Computed values

| Crystal | Symmetry | Case | observed | Method | Atomic volume [A^3/atom] |
|---|---|---|---|---|---|
| Sn6CSe2 | C2/m, No. 12 | - | - | TM | 23.3 |
| TaNb3S8 (tantalum niobium sulfide) | Imm2, No. 44 | 3 GPa | - | GFN1-xTB (tight binding) | 15.1 |
| Pt2B (platinum boride) | Pnnm, No. 58 | 4 GPa | - | r²SCAN | 12.9 |
| Y8Pd intermetallic | P-62m, No. 189 | ε_biax = -2.4% in the (0001) plane | - | MEAM (force field) | 30.0 |
| TmInTe2 (thulium indium telluride) | R-3m, No. 166 | - | - | PBEsol | 31.0 |
| Li2TeF6 | P-31m, No. 162 | ordered, space group P-31m, 33% unlike pairs | - | HSE06 | 11.4 |
| Al2Ga3P4As | R3m, No. 160 | - | - | optPBE-vdW | 21.6 |
| HgPb4S5 (mercury lead sulfide) | R-3m, No. 166 | - | - | PBEsol | 24.5 |
| perovskite BiSrO3 | - | ε_biax = +1.5% in the (010) plane | unstrained BiSrO3 (P21/c): volume = 15.38 Å³/atom (diffraction) | PBEsol | 15.7 |
| double perovskite WCdBa2O6 | - | - | - | LDA+U | 14.1 |
| K6H4ClF | C2/m, No. 12 | - | - | HSE06 | 23.9 |
| MnFePtNi9 intermetallic | P4mm, No. 99 | ε_biax = -2.4% in the (001) plane | - | SevenNet-l3i5 (machine-learned potential) | 11.1 |
| cubic perovskite NbSrO3 | - | ε_biax = +1% in the (001) plane | unstrained NbSrO3 (Pnma): volume = 13.07 Å³/atom (diffraction) | MACE-MPA-0 (machine-learned potential) | 13.8 |
| LiMgPdSn intermetallic | P4222, No. 93 | - | LiMgPdSn (F-43m): volume = 16.54 Å³/atom (diffraction) | r²SCAN | 17.2 |
| In3GaN4 | R-3m | at 2.5 GPa | - | r²SCAN | 11.7 |
| MoV2Se2Te4 | P3m1, No. 156 | - | - | r2SCAN+rVV10 | 24.9 |